Relaxed structures from a DFT study of Pt on Ge's site in GeO2 (P3121)

They can include metastable forms and reference structures, such as a clean host or a free molecule. Learned potentials proposed many of the starting structures, and made any amorphous part.

A periodic cell (Ge23O48Pt, charge +1, net moment 1 μB), relaxed in HSE06 with forces of up to 0.24 eV/Å left:
72
Lattice="-4.9875 -8.6387 0 -9.9751 0 0 0 0 -11.3487" pbc="T T T"
O -6.638 -0.376 -11.048
O -9.264 -4.771 -10.844
O -4.221 -4.844 -10.752
O -1.727 -0.431 -10.836
O -13.849 -7.719 -10.322
O -8.754 -7.366 -9.985
O -11.284 -3.041 -9.986
O -6.221 -2.98 -10.021
Ge -10.239 -4.327 -9.479
Pt -7.472 -0.026 -9.458
Ge -2.71 -0.005 -9.461
Ge -5.249 -4.326 -9.443
O -11.22 -5.665 -8.902
O -6.296 -5.61 -8.936
O -3.758 -1.292 -8.944
O -8.871 -0.927 -8.567
O -9.209 -3.814 -8.168
O -6.728 -8.214 -8.079
O -4.281 -3.881 -8.074
O -11.602 -8.288 -7.889
Ge -6.106 -6.679 -7.566
Ge -3.632 -2.352 -7.567
Ge -11.012 -6.621 -7.466
Ge -8.639 -2.336 -7.471
O -4.428 -6.843 -7.126
O -6.976 -2.574 -7.064
O -9.367 -6.852 -7.034
O -1.996 -2.61 -7.042
O -4.49 -1.677 -6.21
O -11.934 -6.054 -6.129
O -6.896 -6.037 -6.149
O -9.49 -1.805 -6.066
Ge -3.633 -6.269 -5.682
Ge -6.116 -1.944 -5.67
Ge -8.535 -6.232 -5.621
Ge -1.189 -1.981 -5.633
O -9.228 -4.712 -5.156
O -4.221 -4.726 -5.156
O -6.782 -0.429 -5.152
O -1.772 -0.419 -5.164
O -13.798 -7.366 -4.348
O -8.748 -7.317 -4.282
O -11.309 -3.056 -4.273
O -6.249 -3.021 -4.316
Ge -10.227 -4.322 -3.775
Ge -5.231 -4.327 -3.796
Ge -7.778 -0.007 -3.786
Ge -2.75 0 -3.788
O -11.24 -5.632 -3.257
O -6.303 -5.598 -3.294
O -3.753 -1.329 -3.297
O -8.806 -1.287 -3.218
O -11.759 -8.227 -2.428
O -6.76 -8.226 -2.41
O -9.218 -3.925 -2.414
O -4.234 -3.931 -2.416
Ge -3.54 -2.41 -1.956
Ge -11.101 -6.71 -1.905
Ge -6.165 -6.67 -1.932
Ge -8.618 -2.387 -1.887
O -4.496 -6.862 -1.49
O -9.473 -6.971 -1.369
O -6.945 -2.617 -1.445
O -1.904 -2.609 -1.421
O -11.956 -6.088 -0.505
O -6.98 -6.043 -0.526
O -4.377 -1.783 -0.549
O -9.409 -1.813 -0.44
Ge -13.617 -6.325 -0.087
Ge -6.019 -2.034 -0.117
Ge -8.619 -6.3 -0.008
Ge -11.089 -1.97 -0.003

A periodic cell (Ge23O48Pt, net moment 2 μB), relaxed in HSE06 with forces of up to 0.25 eV/Å left:
72
Lattice="-4.9875 -8.6387 0 -9.9751 0 0 0 0 -11.3487" pbc="T T T"
Ge -8.615 -6.291 -11.346
Ge -11.101 -1.998 -11.338
O -6.382 -0.22 -10.925
O -4.239 -4.882 -10.755
O -9.267 -4.77 -10.822
O -1.743 -0.454 -10.843
O -13.979 -7.807 -10.432
O -8.711 -7.346 -9.969
O -11.306 -3.076 -9.98
O -6.208 -2.96 -10.031
Ge -5.258 -4.312 -9.466
Pt -7.586 -0.023 -9.453
Ge -2.697 -0.009 -9.457
Ge -10.247 -4.347 -9.446
O -11.205 -5.694 -8.882
O -6.319 -5.58 -8.931
O -3.718 -1.318 -8.95
O -8.998 -0.851 -8.464
O -9.226 -3.781 -8.156
O -6.74 -8.199 -8.067
O -4.281 -3.888 -8.088
O -11.357 -8.439 -7.997
Ge -6.118 -6.657 -7.572
Ge -3.628 -2.366 -7.568
Ge -10.976 -6.779 -7.529
Ge -8.69 -2.277 -7.472
O -4.44 -6.831 -7.147
O -7.023 -2.572 -7.068
O -9.32 -6.837 -7.045
O -2.001 -2.63 -7.011
O -11.904 -6.18 -6.183
O -4.495 -1.7 -6.212
O -6.888 -6.025 -6.137
O -9.489 -1.864 -5.987
Ge -13.574 -6.298 -5.718
Ge -6.137 -1.945 -5.705
Ge -8.535 -6.222 -5.621
Ge -1.192 -2.01 -5.596
O -4.172 -4.75 -5.172
O -9.219 -4.713 -5.116
O -6.783 -0.437 -5.143
O -1.782 -0.443 -5.147
O -13.801 -7.381 -4.373
O -8.754 -7.322 -4.29
O -6.228 -3.029 -4.348
O -11.315 -3.078 -4.23
Ge -5.209 -4.334 -3.834
Ge -7.78 -0.008 -3.782
Ge -2.766 -0.005 -3.783
Ge -10.2 -4.318 -3.728
O -6.317 -5.576 -3.329
O -3.758 -1.333 -3.28
O -11.217 -5.625 -3.214
O -8.81 -1.273 -3.185
O -11.764 -8.219 -2.426
O -6.774 -8.206 -2.417
O -9.159 -3.904 -2.393
O -4.226 -3.938 -2.447
Ge -6.173 -6.644 -1.963
Ge -11.122 -6.711 -1.859
Ge -3.541 -2.429 -1.946
Ge -8.582 -2.359 -1.843
O -4.498 -6.804 -1.567
O -9.479 -6.954 -1.356
O -1.895 -2.629 -1.425
O -6.912 -2.485 -1.381
O -12.006 -6.088 -0.493
O -6.987 -6.026 -0.549
O -4.329 -1.809 -0.525
O -9.421 -1.831 -0.411
Ge -3.696 -6.388 -0.084
Ge -5.983 -1.878 -0.038

A periodic cell (Ge23O48Pt, charge -1, net moment 1 μB), relaxed in HSE06 with forces of up to 0.24 eV/Å left:
72
Lattice="-4.9875 -8.6387 0 -9.9751 0 0 0 0 -11.3487" pbc="T T T"
Ge -8.62 -6.284 -11.343
Ge -11.124 -2.026 -11.334
O -6.354 -0.147 -10.965
O -9.28 -4.776 -10.804
O -1.751 -0.476 -10.837
O -13.946 -8.014 -10.692
O -4.224 -5 -10.701
O -6.192 -2.983 -10.073
O -8.699 -7.348 -9.977
O -11.375 -3.127 -10.003
Ge -5.258 -4.332 -9.491
Ge -2.697 -0.012 -9.454
Pt -12.53 -8.615 -9.434
Ge -10.264 -4.344 -9.427
O -6.367 -5.553 -8.919
O -3.717 -1.317 -8.947
O -11.183 -5.698 -8.838
O -8.999 -0.686 -8.351
O -9.242 -3.667 -8.205
O -6.757 -8.185 -8.058
O -4.301 -3.884 -8.097
O -11.309 -8.525 -7.899
Ge -6.139 -6.637 -7.572
Ge -3.651 -2.368 -7.569
Ge -10.986 -6.856 -7.527
Ge -8.703 -2.162 -7.5
O -4.46 -6.774 -7.156
O -7.058 -2.577 -7.061
O -9.316 -6.815 -7.043
O -2.024 -2.63 -7.003
O -11.903 -6.191 -6.182
O -4.503 -1.704 -6.204
O -6.894 -6.015 -6.122
O -9.5 -1.893 -5.966
Ge -13.573 -6.286 -5.731
Ge -6.162 -1.917 -5.732
Ge -8.549 -6.203 -5.622
Ge -1.202 -2.011 -5.596
O -4.164 -4.738 -5.167
O -9.228 -4.695 -5.115
O -6.802 -0.428 -5.123
O -1.795 -0.442 -5.142
O -13.832 -7.381 -4.397
O -6.239 -3.002 -4.368
O -8.763 -7.308 -4.292
O -11.335 -3.073 -4.222
Ge -5.226 -4.307 -3.854
Ge -12.794 -8.629 -3.775
Ge -7.756 -8.62 -3.779
Ge -10.201 -4.301 -3.723
O -6.355 -5.532 -3.344
O -3.778 -1.288 -3.258
O -11.204 -5.612 -3.206
O -8.845 -1.231 -3.14
O -4.24 -3.907 -2.474
O -11.762 -8.194 -2.449
O -6.764 -8.169 -2.428
O -9.126 -3.885 -2.418
Ge -6.173 -6.598 -1.976
Ge -3.56 -2.409 -1.944
Ge -11.124 -6.701 -1.847
Ge -8.575 -2.345 -1.821
O -4.491 -6.692 -1.637
O -1.903 -2.608 -1.452
O -9.471 -6.941 -1.365
O -6.903 -2.433 -1.375
O -6.995 -6.004 -0.556
O -12.02 -6.053 -0.514
O -4.325 -1.823 -0.506
O -9.44 -1.926 -0.379
Ge -13.667 -6.498 -0.091
Ge -5.992 -1.805 -0.01

A periodic cell (Ge23O48Pt, charge -2), relaxed in HSE06:
72
Lattice="-4.9875 -8.6387 0 -9.9751 0 0 0 0 -11.3487" pbc="T T T"
Ge -11.144 -2.066 -11.319
Ge -6 -1.682 -11.286
O -6.189 -0.018 -10.903
O -13.977 -8.076 -10.835
O -9.266 -4.782 -10.799
O -1.748 -0.505 -10.831
O -4.219 -5.017 -10.692
O -6.167 -2.958 -10.07
O -8.637 -7.321 -9.971
O -11.39 -3.177 -10
Ge -5.249 -4.31 -9.499
Pt -7.638 -0.028 -9.481
Ge -2.682 -0.015 -9.452
Ge -10.263 -4.381 -9.414
O -11.177 -5.745 -8.86
O -6.368 -5.524 -8.919
O -3.681 -1.333 -8.95
O -9.11 -0.664 -8.276
O -9.266 -3.688 -8.183
O -4.288 -3.881 -8.097
O -6.777 -8.165 -8.045
O -11.293 -8.631 -7.938
Ge -11.03 -6.97 -7.593
Ge -6.155 -6.615 -7.579
Ge -3.647 -2.365 -7.561
Ge -8.733 -2.144 -7.521
O -4.485 -6.74 -7.156
O -9.359 -6.867 -7.055
O -7.089 -2.602 -7.074
O -2.03 -2.628 -6.972
O -11.909 -6.225 -6.232
O -4.512 -1.707 -6.203
O -6.936 -6.017 -6.135
O -9.479 -1.968 -5.925
Ge -6.189 -1.897 -5.781
Ge -13.563 -6.288 -5.745
Ge -8.595 -6.232 -5.654
Ge -1.18 -2.029 -5.572
O -4.15 -4.738 -5.167
O -9.255 -4.727 -5.118
O -1.766 -0.454 -5.121
O -6.81 -0.421 -5.123
O -13.831 -7.378 -4.404
O -6.246 -2.985 -4.404
O -8.755 -7.319 -4.298
O -11.333 -3.087 -4.197
Ge -5.234 -4.284 -3.88
Ge -12.793 -8.621 -3.769
Ge -7.733 -8.611 -3.769
Ge -10.187 -4.309 -3.709
O -6.357 -5.517 -3.368
O -11.187 -5.615 -3.177
O -3.763 -1.266 -3.238
O -8.848 -1.206 -3.109
O -4.282 -3.87 -2.485
O -11.751 -8.189 -2.449
O -6.731 -8.143 -2.43
O -9.083 -3.87 -2.434
Ge -6.139 -6.566 -1.993
Ge -3.591 -2.392 -1.918
Ge -11.112 -6.71 -1.813
Ge -8.558 -2.329 -1.798
O -4.456 -6.598 -1.675
O -9.44 -6.922 -1.379
O -1.932 -2.623 -1.442
O -6.9 -2.359 -1.32
O -6.975 -5.988 -0.572
O -12.013 -6.03 -0.507
O -4.331 -1.814 -0.48
O -9.467 -1.984 -0.368
Ge -13.655 -6.517 -0.089
Ge -8.595 -6.278 0

A periodic cell (Ge23O48Pt, charge -3, net moment 1 μB), relaxed in HSE06 with forces of up to 0.34 eV/Å left:
72
Lattice="-4.9875 -8.6387 0 -9.9751 0 0 0 0 -11.3487" pbc="T T T"
Ge -13.569 -6.374 -11.228
Ge -6.141 -1.782 -11.249
O -4.236 -4.767 -10.883
O -9.232 -4.676 -10.871
O -1.762 -0.368 -10.912
O -6.608 -0.242 -10.718
O -8.709 -7.287 -10.025
O -11.201 -2.95 -10
O -6.238 -3.032 -10.017
O -13.815 -7.318 -9.843
Ge -7.716 -8.619 -9.519
Ge -5.2 -4.315 -9.519
Ge -10.157 -4.231 -9.427
O -8.819 -1.542 -9.082
O -11.291 -5.446 -8.992
O -3.728 -1.286 -8.978
O -6.257 -5.575 -8.936
Pt -12.61 -8.548 -8.772
O -6.717 -8.214 -8.161
O -4.204 -3.889 -8.153
O -9.122 -4.002 -8.079
Ge -11.335 -6.785 -7.831
Ge -6.154 -6.672 -7.593
Ge -8.342 -2.438 -7.628
Ge -3.62 -2.351 -7.591
O -6.82 -1.268 -7.615
O -9.656 -6.988 -7.191
O -1.976 -2.586 -7.084
O -4.566 -6.913 -6.96
O -7.207 -3.286 -6.479
O -12.001 -6.014 -6.318
O -9.394 -1.706 -6.307
O -7.118 -6.18 -6.244
O -4.496 -1.781 -6.223
Ge -6.236 -1.936 -5.885
Ge -8.798 -6.352 -5.836
Ge -10.997 -1.939 -5.774
Ge -3.61 -6.213 -5.681
O -9.333 -4.831 -5.198
O -4.246 -4.679 -5.174
O -6.688 -0.359 -5.178
O -1.701 -0.425 -5.209
O -8.821 -7.41 -4.428
O -11.179 -2.972 -4.358
O -13.678 -7.263 -4.282
O -6.064 -2.725 -4.214
Ge -7.694 -8.604 -3.865
Ge -12.652 -8.601 -3.83
Ge -10.204 -4.297 -3.81
Ge -5.199 -4.14 -3.81
O -6.199 -5.468 -3.256
O -8.703 -1.254 -3.308
O -11.255 -5.546 -3.21
O -3.671 -1.242 -3.214
O -6.693 -8.083 -2.534
O -9.147 -3.854 -2.488
O -11.697 -8.186 -2.425
O -4.141 -3.86 -2.443
Ge -11.122 -6.653 -1.864
Ge -6.049 -6.586 -1.93
Ge -8.541 -2.312 -1.934
Ge -3.596 -2.324 -1.852
O -9.453 -6.848 -1.41
O -1.946 -2.565 -1.358
O -4.456 -6.91 -1.339
O -6.942 -2.506 -1.317
O -6.964 -5.984 -0.567
O -9.456 -1.622 -0.633
O -11.968 -6.026 -0.499
O -4.468 -1.704 -0.494
Ge -8.601 -6.201 -0.032
Ge -11.035 -1.897 -0.006

A periodic cell (Ge23O48Pt, charge +4, net moment 2 μB), relaxed in HSE06 with forces of up to 0.21 eV/Å left:
72
Lattice="-4.9875 -8.6387 0 -9.9751 0 0 0 0 -11.3487" pbc="T T T"
Ge -8.557 -6.326 -11.324
Ge -5.985 -1.84 -11.317
Ge -11.002 -2.065 -11.218
O -6.184 -0.018 -11.119
O -9.267 -4.817 -10.827
O -4.166 -4.621 -10.756
O -1.664 -0.517 -10.781
O -13.868 -8.202 -10.361
Pt -12.071 -7.365 -10.106
O -8.711 -7.406 -9.98
O -6.269 -2.835 -9.937
O -11.127 -3.077 -9.785
O -4.214 -7.195 -9.724
Ge -5.314 -4.219 -9.452
Ge -10.157 -4.444 -9.406
Ge -2.69 -0.062 -9.438
O -11.182 -5.933 -9.012
O -6.336 -5.549 -9.008
O -3.74 -1.336 -8.924
O -11.895 -8.254 -8.403
O -6.68 -8.2 -8.104
O -4.319 -3.921 -8.072
O -9.238 -4.367 -7.943
Ge -6.17 -6.617 -7.623
Ge -3.68 -2.395 -7.548
Ge -11.164 -6.976 -7.428
O -4.527 -6.767 -7.087
O -2.082 -2.723 -6.959
O -9.533 -7.185 -6.939
Ge -8.726 -3.426 -6.589
O -7.047 -3.09 -6.636
O -11.978 -6.115 -6.191
O -7.075 -6.013 -6.248
O -4.58 -1.706 -6.225
O -9.553 -1.991 -6.142
Ge -8.631 -6.437 -5.659
Ge -3.674 -6.259 -5.675
Ge -1.252 -1.994 -5.632
Ge -6.122 -2.054 -5.549
O -6.866 -0.51 -5.253
O -9.217 -4.718 -5.246
O -1.817 -0.419 -5.184
O -4.141 -4.699 -5.041
O -13.799 -7.35 -4.329
O -8.765 -7.341 -4.193
O -11.276 -3.009 -4.198
O -6.048 -2.912 -4.012
Ge -2.758 -0.068 -3.768
Ge -7.784 -0.024 -3.845
Ge -5.199 -4.379 -3.722
Ge -10.185 -4.238 -3.701
O -6.31 -5.617 -3.288
O -11.187 -5.566 -3.219
O -3.671 -1.469 -3.246
O -8.778 -1.298 -3.214
O -11.681 -8.239 -2.542
O -9.027 -3.914 -2.464
O -6.765 -8.308 -2.386
O -4.082 -4.084 -2.184
Ge -11.021 -6.766 -1.972
Ge -6.218 -6.737 -1.949
Ge -8.528 -2.348 -1.851
Ge -3.45 -2.359 -1.793
O -4.533 -6.788 -1.47
O -9.444 -6.968 -1.341
O -6.867 -2.415 -1.331
O -1.895 -2.829 -1.206
Ge -3.756 -5.379 -0.875
O -12.112 -6.153 -0.583
O -6.954 -6.032 -0.545
O -9.374 -1.848 -0.415
O -4.32 -1.749 -0.438

A periodic cell (Ge23O48Pt, charge +6), relaxed in HSE06 with forces of up to 0.40 eV/Å left:
72
Lattice="-4.9875 -8.6387 0 -9.9751 0 0 0 0 -11.3487" pbc="T T T"
O -6.523 -0.247 -11.288
Ge -6.211 -2.09 -11.205
Ge -1.151 -1.944 -11.239
O -9.194 -4.73 -10.886
O -1.994 -0.467 -10.866
O -3.977 -5.037 -10.731
O -13.243 -7.073 -10.257
O -9.167 -7.446 -10.191
Pt -11.271 -7.334 -10.233
O -3.638 -5.869 -9.769
O -11.126 -2.967 -9.808
O -6.693 -2.67 -9.653
Ge -10.083 -4.279 -9.466
Ge -2.96 -0.041 -9.49
O -11.057 -5.764 -9.016
O -3.938 -1.312 -8.888
O -6.583 -5.405 -8.716
O -11.34 -8.193 -8.53
Ge -6.149 -3.766 -8.432
O -6.955 -8.112 -8.202
O -9.067 -4.148 -8.072
O -4.486 -3.796 -7.985
Ge -6.235 -6.687 -7.557
Ge -3.635 -2.344 -7.523
Ge -11.026 -6.828 -7.45
O -4.557 -6.912 -7.193
O -1.997 -2.638 -7.073
O -9.408 -6.946 -6.908
O -6.949 -3.113 -6.805
Ge -8.727 -3.374 -6.586
O -12.035 -6.137 -6.275
O -9.507 -1.943 -6.088
O -4.448 -1.712 -6.103
O -6.916 -6.133 -6.026
Ge -3.71 -6.409 -5.76
Ge -1.245 -1.964 -5.656
Ge -8.532 -6.419 -5.519
Ge -5.982 -2.121 -5.48
O -6.923 -0.697 -5.331
O -9.068 -4.624 -5.24
O -4.218 -4.877 -5.07
O -1.89 -0.448 -5.146
O -13.791 -7.487 -4.403
O -11.351 -3.046 -4.287
O -8.799 -7.412 -4.128
O -6.084 -3.113 -4.054
Ge -7.779 -0.15 -3.9
Ge -10.208 -4.207 -3.77
Ge -5.237 -4.589 -3.721
Ge -2.8 -0.164 -3.687
O -11.049 -5.706 -3.577
O -8.752 -1.411 -3.229
O -6.368 -5.733 -3.131
O -3.808 -1.494 -3.111
O -11.557 -8.344 -2.71
O -9.257 -3.937 -2.367
O -6.74 -8.461 -2.341
Ge -10.812 -6.858 -2.316
O -4.053 -4.272 -2.171
Ge -6.175 -6.914 -1.848
Ge -8.669 -2.382 -1.796
Ge -3.595 -2.473 -1.708
O -9.299 -6.996 -1.506
O -4.448 -7.011 -1.524
O -7.065 -2.717 -1.199
Ge -3.48 -5.676 -1.12
O -2.009 -2.839 -1.148
O -11.772 -6.138 -0.891
O -9.515 -1.665 -0.453
O -6.883 -6.262 -0.378
O -4.534 -2.134 -0.285
Ge -8.581 -6.241 -0.112

A periodic cell (Ge23O48Pt, charge +5, net moment 1 μB), relaxed in HSE06 with forces of up to 0.61 eV/Å left:
72
Lattice="-4.9875 -8.6387 0 -9.9751 0 0 0 0 -11.3487" pbc="T T T"
O -6.532 -0.266 -11.291
Ge -11.055 -1.936 -11.226
O -9.24 -4.709 -10.819
O -1.821 -0.425 -10.788
O -4.077 -4.745 -10.687
O -13.699 -8.146 -10.223
Pt -11.437 -7.343 -10.225
O -8.923 -7.347 -10.032
O -6.263 -2.977 -9.936
O -11.099 -2.925 -9.776
O -4.571 -7.489 -9.743
Ge -10.129 -4.285 -9.399
Ge -5.245 -4.308 -9.417
Ge -2.842 -0.014 -9.431
O -11.203 -5.762 -9.012
O -6.32 -5.581 -8.944
O -3.899 -1.276 -8.915
O -11.37 -8.195 -8.554
O -6.877 -8.15 -8.075
O -4.25 -3.927 -8.062
O -9.272 -4.286 -7.905
Ge -6.192 -6.641 -7.559
Ge -3.69 -2.367 -7.557
Ge -11.028 -6.714 -7.438
O -4.534 -6.89 -7.09
O -2.045 -2.583 -7.054
O -9.441 -7.027 -6.912
Ge -8.709 -3.357 -6.555
O -7.02 -3.098 -6.608
O -12.015 -6.125 -6.206
O -4.546 -1.719 -6.194
O -6.98 -6.002 -6.131
O -9.543 -1.929 -6.108
Ge -3.707 -6.329 -5.675
Ge -1.264 -1.927 -5.662
Ge -8.555 -6.367 -5.556
Ge -6.08 -2.085 -5.511
O -6.874 -0.562 -5.266
O -9.182 -4.655 -5.208
O -1.815 -0.363 -5.162
O -4.157 -4.765 -5.048
O -13.787 -7.388 -4.309
O -11.361 -3.001 -4.271
O -8.757 -7.318 -4.132
O -5.981 -2.941 -3.976
Ge -7.774 -0.074 -3.858
Ge -5.174 -4.434 -3.7
Ge -10.266 -4.204 -3.735
Ge -2.744 -0.058 -3.727
O -11.208 -5.607 -3.345
O -6.294 -5.647 -3.22
O -3.679 -1.45 -3.232
O -8.774 -1.345 -3.232
O -11.62 -8.284 -2.599
O -9.241 -3.911 -2.384
O -6.745 -8.33 -2.336
O -4.029 -4.141 -2.152
Ge -10.982 -6.781 -2.099
Ge -6.167 -6.772 -1.89
Ge -8.633 -2.363 -1.838
Ge -3.479 -2.385 -1.807
O -4.477 -6.835 -1.421
O -9.45 -6.958 -1.335
O -6.992 -2.672 -1.34
O -1.916 -2.766 -1.184
Ge -3.659 -5.447 -0.833
O -11.965 -6.185 -0.623
O -6.924 -6.07 -0.478
O -4.427 -1.801 -0.478
O -9.426 -1.696 -0.429
Ge -8.572 -6.216 -0.019
Ge -6.069 -2.08 -0.032

A periodic cell (Ge23O48Pt, charge +5, net moment 1 μB), relaxed in HSE06 with forces of up to 0.31 eV/Å left:
72
Lattice="-4.9875 -8.6387 0 -9.9751 0 0 0 0 -11.3487" pbc="T T T"
O -6.401 -0.23 -11.261
Ge -11.059 -1.937 -11.231
O -9.245 -4.717 -10.817
O -1.816 -0.424 -10.787
O -4.077 -4.743 -10.681
O -13.705 -8.15 -10.224
Pt -11.478 -7.329 -10.208
O -8.938 -7.361 -10.038
O -6.261 -2.956 -9.927
O -4.607 -7.526 -9.768
O -11.103 -2.922 -9.776
Ge -10.132 -4.279 -9.405
Ge -5.257 -4.296 -9.417
Ge -2.847 -0.018 -9.435
O -11.213 -5.753 -9.003
O -6.326 -5.581 -8.961
O -3.898 -1.285 -8.918
O -11.41 -8.176 -8.542
O -6.867 -8.15 -8.089
O -4.265 -3.933 -8.053
O -9.259 -4.288 -7.915
Ge -6.187 -6.639 -7.576
Ge -3.69 -2.373 -7.555
Ge -11.02 -6.699 -7.425
O -4.526 -6.878 -7.109
O -2.045 -2.595 -7.055
O -9.437 -7.036 -6.911
Ge -8.699 -3.365 -6.562
O -7.011 -3.107 -6.606
O -12.015 -6.115 -6.2
O -4.544 -1.717 -6.194
O -6.975 -6.007 -6.144
O -9.536 -1.937 -6.116
Ge -3.714 -6.323 -5.682
Ge -1.256 -1.936 -5.668
Ge -8.544 -6.375 -5.56
Ge -6.075 -2.086 -5.508
O -6.863 -0.558 -5.263
O -9.179 -4.664 -5.217
O -1.803 -0.373 -5.162
O -4.181 -4.765 -5.052
O -13.794 -7.392 -4.325
O -11.354 -3.014 -4.281
O -8.748 -7.325 -4.136
O -5.987 -2.938 -3.971
Ge -7.776 -0.071 -3.864
Ge -5.18 -4.43 -3.691
Ge -10.256 -4.211 -3.741
Ge -2.734 -0.066 -3.728
O -11.205 -5.607 -3.34
O -6.302 -5.638 -3.203
O -3.671 -1.458 -3.235
O -8.778 -1.337 -3.232
O -11.639 -8.274 -2.591
O -9.223 -3.909 -2.397
O -6.74 -8.332 -2.339
O -4.036 -4.144 -2.158
Ge -10.982 -6.78 -2.091
Ge -6.172 -6.774 -1.883
Ge -8.63 -2.359 -1.843
Ge -3.481 -2.387 -1.803
O -4.485 -6.834 -1.409
O -9.448 -6.954 -1.342
O -6.993 -2.652 -1.326
O -1.922 -2.782 -1.178
Ge -3.671 -5.438 -0.831
O -11.977 -6.174 -0.609
O -6.931 -6.08 -0.467
O -4.416 -1.815 -0.466
O -9.431 -1.702 -0.434
Ge -8.579 -6.225 -0.017
Ge -6.068 -2.051 -0.021

A periodic cell (Ge23O48Pt, charge -4), relaxed in HSE06 with forces of up to 0.15 eV/Å left:
72
Lattice="-4.9875 -8.6387 0 -9.9751 0 0 0 0 -11.3487" pbc="T T T"
Ge -13.517 -6.533 -11.002
O -9.295 -4.701 -10.851
O -1.603 -0.323 -10.882
O -4.226 -4.92 -10.709
O -6.195 -2.84 -10.283
O -8.616 -7.228 -10.018
O -11.194 -2.932 -10.021
O -13.634 -7.62 -9.699
Ge -5.281 -4.138 -9.573
Ge -7.611 -8.55 -9.52
Ge -10.307 -4.326 -9.462
O -3.66 -1.192 -9.09
O -11.42 -5.548 -9.012
O -6.398 -5.368 -8.959
O -8.522 -1.706 -8.972
Pt -7.262 -0.095 -8.616
O -4.418 -3.656 -8.158
O -6.687 -8.053 -8.144
O -9.414 -4.109 -7.999
Ge -11.273 -6.855 -7.775
Ge -6.196 -6.469 -7.623
Ge -4.037 -2.03 -7.577
O -5.87 -1.246 -7.624
Ge -8.68 -2.58 -7.52
O -9.579 -6.917 -7.148
O -4.572 -6.689 -7.092
O -2.275 -2.386 -7.144
O -7.321 -3.128 -6.583
O -11.976 -6.053 -6.286
O -9.681 -1.845 -6.265
O -7.104 -6.025 -6.209
Ge -6.204 -1.932 -5.897
Ge -8.777 -6.259 -5.772
O -4.419 -1.922 -5.847
Ge -3.626 -6.17 -5.734
Ge -1.339 -2.057 -5.74
O -6.996 -0.444 -5.375
O -4.247 -4.652 -5.19
O -9.42 -4.805 -5.103
O -1.693 -0.458 -5.094
O -13.807 -7.258 -4.37
O -8.769 -7.342 -4.392
O -11.411 -3.154 -4.341
O -6.237 -2.842 -4.253
Ge -12.802 -8.615 -3.947
Ge -7.675 -8.541 -3.799
Ge -5.186 -4.124 -3.821
Ge -10.374 -4.427 -3.684
O -8.869 -1.202 -3.295
O -6.075 -5.496 -3.19
O -3.688 -1.158 -3.163
O -11.244 -5.726 -2.977
O -11.62 -8.302 -2.736
O -6.683 -8.049 -2.453
O -9.211 -3.844 -2.49
O -4.043 -3.838 -2.523
Ge -8.539 -2.321 -2
Ge -3.432 -2.34 -1.927
Ge -5.982 -6.578 -1.832
Ge -11.146 -7.057 -1.617
O -6.882 -2.499 -1.531
O -9.403 -6.926 -1.388
O -1.773 -2.495 -1.434
O -4.48 -7.035 -1.116
O -6.967 -5.869 -0.57
O -9.307 -1.697 -0.557
O -12.019 -6.093 -0.455
O -4.275 -1.84 -0.517
O -11.314 -8.61 -0.203
Ge -6.006 -1.647 -0.234
Ge -8.591 -6.185 -0.05
Ge -10.932 -1.87 -0.01

A periodic cell (Ge23O48Pt, charge +2), relaxed in HSE06 with forces of up to 0.22 eV/Å left:
72
Lattice="-4.9875 -8.6387 0 -9.9751 0 0 0 0 -11.3487" pbc="T T T"
Ge -8.628 -6.282 -11.331
O -4.35 -4.587 -10.933
O -1.75 -0.458 -10.861
O -9.225 -4.728 -10.827
O -6.652 -0.357 -10.806
O -4.368 -7.124 -10.048
O -6.298 -2.912 -9.985
O -8.709 -7.324 -9.942
O -11.142 -2.98 -9.894
O -7.63 -0.666 -9.909
Ge -5.304 -4.246 -9.508
Ge -2.707 -0.013 -9.484
Ge -10.194 -4.356 -9.442
O -11.177 -5.711 -8.928
O -6.392 -5.477 -8.942
O -3.765 -1.274 -8.943
Pt -13.242 -8.004 -8.838
O -4.251 -3.916 -8.163
O -6.636 -8.212 -8.148
O -9.167 -4.115 -8.035
Ge -6.087 -6.637 -7.701
Ge -3.652 -2.386 -7.616
O -12.016 -8.011 -7.432
Ge -11 -6.56 -7.422
O -4.322 -6.798 -7.339
O -2.021 -2.621 -7.067
O -9.378 -6.942 -6.97
O -7.04 -2.83 -6.761
Ge -8.688 -3.27 -6.638
O -6.824 -6.075 -6.213
O -11.858 -5.703 -6.155
O -4.497 -1.752 -6.235
O -9.553 -1.878 -6.123
Ge -13.484 -6.222 -5.782
Ge -8.437 -6.331 -5.652
Ge -1.266 -1.958 -5.66
Ge -6.049 -2.019 -5.54
O -9.081 -4.624 -5.287
O -4.314 -4.793 -5.239
O -1.815 -0.4 -5.164
O -6.562 -0.459 -5.008
O -13.705 -7.41 -4.546
O -11.327 -3.079 -4.32
O -8.689 -7.25 -4.222
O -6.197 -3.071 -4.171
Ge -12.708 -8.631 -3.804
Ge -5.198 -4.429 -3.775
Ge -10.23 -4.292 -3.789
Ge -2.772 -0.029 -3.748
O -11.145 -5.673 -3.318
O -6.281 -5.707 -3.325
O -3.755 -1.385 -3.311
O -8.767 -1.296 -3.318
O -9.165 -3.902 -2.496
O -6.78 -8.298 -2.369
O -11.869 -8.153 -2.358
O -4.158 -4.018 -2.434
Ge -11.164 -6.654 -1.852
Ge -6.188 -6.732 -1.918
Ge -3.591 -2.45 -1.928
Ge -8.615 -2.341 -1.933
O -4.517 -6.888 -1.467
O -1.97 -2.7 -1.354
O -6.972 -2.574 -1.425
O -9.549 -6.947 -1.303
O -7.007 -6.038 -0.554
O -4.457 -1.716 -0.595
O -12.06 -6.002 -0.491
O -9.466 -1.746 -0.544
Ge -3.771 -6.142 -0.096
Ge -6.074 -1.99 -0.079
Ge -11.096 -1.999 -0.002
